DFT results

| formula | space group | system | theory | remark | result | experiment |
|---|---|---|---|---|---|---|
| LaPt2B2C | I4/mmm | - | r2SCAN meta-GGA | - | N(E) within ~0.2 eV of EF 0.338 states/eV per atom | - |
| ScP | Fm-3m | at the lattice parameters of ScAs | r2SCAN meta-GGA | - | N(E) within ~0.2 eV of EF 0.099 states/eV per atom | - |
| NiAs-type PdBi | - | at the lattice parameters of PdTe | DFT (PBEsol) | - | N(E) within ~0.2 eV of EF 0.439 states/eV per atom; mean Fermi velocity ⟨vF⟩ 8.744 10⁵ m/s | - |
| Zr2RuC | P63/mmc | - | DFT (PBEsol) | - | N(E) within ~0.2 eV of EF 0.677 states/eV per atom; G_VRH 81.85 GPa; Hill Young's modulus EH 214.6 GPa; elastic modulus C11 306.6 GPa; elastic modulus C12 102.0 GPa; elastic modulus C13 135.6 GPa | - |
| TaNbC | P3m1 | - | AM05+SOC | - | N(E) within ~0.2 eV of EF 0.296 states/eV per atom; mean Fermi velocity ⟨vF⟩ 3.146 10⁵ m/s | - |
| ScAuGe | P63mc | -1% biaxial strain in the (0001) plane | DFT (PBE) | doubtful | N(E) within ~0.2 eV of EF 0.178 states/eV per atom | - |
| Mo3TiN4 | Pm-3m | on the lattice of Hf3TiN4 | vdW-DF-cx | doubtful | N(E) within ~0.2 eV of EF 0.866 states/eV per atom | - |
| HfTiNbN3 | I4mm | - | LAK | - | N(E) within ~0.2 eV of EF 0.310 states/eV per atom | - |
| body-centered cubic Na | - | at a pressure of 4 GPa | DFT-LDA | - | N(E) within ~0.2 eV of EF 0.373 states/eV per atom; mean Fermi velocity ⟨vF⟩ 11.60 10⁵ m/s; G_VRH 5.05 GPa; Hill Young's modulus EH 14.12 GPa; elastic modulus C11 24.63 GPa; elastic modulus C12 21.84 GPa | Na (Im-3m) at ambient pressure: C12 = 6.22 GPa (single crystal, 299 K, low reliability); Na (bcc, Im-3m) at ambient pressure: shear modulus = 2.52 GPa, Young's modulus = 6.8 GPa, C11 = 7.39 GPa (single crystal) |
| WSi | Pm-3m | at the lattice parameters of RuSi | DFT (PBE) | - | N(E) within ~0.2 eV of EF 0.966 states/eV per atom; mean Fermi velocity ⟨vF⟩ 5.132 10⁵ m/s; orientationally averaged unscreened plasma frequency 9.062 eV; ρ0λ averaged over transport directions 3.888 10⁻¹⁶ Ω m² | - |
| Mo | Im-3m | - | DFT (PBE) | - | N(E) within ~0.2 eV of EF 0.632 states/eV per atom; mean Fermi velocity ⟨vF⟩ 7.748 10⁵ m/s; orientationally averaged unscreened plasma frequency 8.548 eV; ρ0λ averaged over transport directions 6.070 10⁻¹⁶ Ω m² | plasma energy = 7.46 eV (by Drude fit to optical constants); Mo (Im-3m): product of resistivity and mean free path = 7.7 10⁻¹⁶ Ω m² (film, 295 K, by Fuchs' model, Fuchs-Sondheimer fit of resistivity against thickness) |
| bcc Nb | - | at a pressure of 15 GPa | DFT-LDA | - | N(E) within ~0.2 eV of EF 1.354 states/eV per atom; mean Fermi velocity ⟨vF⟩ 6.151 10⁵ m/s; orientationally averaged unscreened plasma frequency 10.18 eV; ρ0λ averaged over transport directions 3.595 10⁻¹⁶ Ω m² | Nb (Im-3m) at ambient pressure: plasma energy = 7.91 eV (from infrared Drude fit, optical), product of resistivity and mean free path = 3.72 10⁻¹⁶ Ω m² (the material constant of Mayadas et al.) |